DFT results

## tetragonal ErTi2Ga4 [No. 139]
r²SCAN results
density of electronic states at εF: 0.50 per eV per atom

## tetragonal Fr2WF6 [No. 139]
r2SCAN+U results
zz component of the Fr electric-field-gradient tensor in its principal axis system: 2.71 ×10²¹ V/m²
quadrupole asymmetry parameter for francium: 0.01
zz component of the W electric-field-gradient tensor in its principal axis system: -26.7 ×10²¹ V/m²
quadrupole asymmetry parameter for tungsten: 0.00

## Gd3AlO6 [Cmc21]
HSE06 results
computed direct band gap: 5.99 eV

## Lu2Ir2O7 pyrochlore
r²SCAN results
shear modulus G: 97.1 GPa
modulus of elasticity: 255 GPa
ν: 0.31
ρ_calc: 11 g cm⁻³
bulk modulus −V(∂P/∂V): 226 GPa
universal anisotropy factor AU: 0.01
lab value: bulk modulus = 210.4 GPa (pyrochlore, powder, 300 K, high-pressure synchrotron XRD)

## RbRhUSe3 [Cmcm]
r2SCAN+rVV10 results
highest spin moment in any atom-centred sphere: 1.61 Bohr magnetons
energy change from the most favourable altermagnetic order to the most favourable competing order: -16 meV per magnetic atom

## BaCuF5 [Immm]
r2SCAN shifted to the HSE06 gap results
static refractive index n(0): 1.69
high-frequency dielectric constant: 2.87
n at 589 nm: 1.74
long-wavelength birefringence: 0.297
birefringence Δn at 589 nm: 0.355
direct absorption onset at α = 1 μm⁻¹: 3.74 eV

## hexagonal Ni3ZnSi2 [No. 191]
r²SCAN results
Ni 3d electron count per atom (filled states): 8.9
band center ε_3d − EF of occupied Ni states: -2.56 eV
Zn 3d electron count per atom (filled states): 10
band center ε_3d − EF of occupied Zn states: -7.10 eV
Si 3p electron count per atom (filled states): 3.0
band center ε_3p − EF of occupied Si states: -4.41 eV

## K2BrCl [R-3m]
r2SCAN+rVV10 results
K 3p electron count per atom (filled states): 6.0
occupied K 3p band center relative to the valence band maximum: -11.35 eV
Br 4p electron count per atom (filled states): 5.8
occupied Br 4p band center relative to the valence band maximum: -0.42 eV
Cl 3p electron count per atom (filled states): 5.8
occupied Cl 3p band center relative to the valence band maximum: -0.98 eV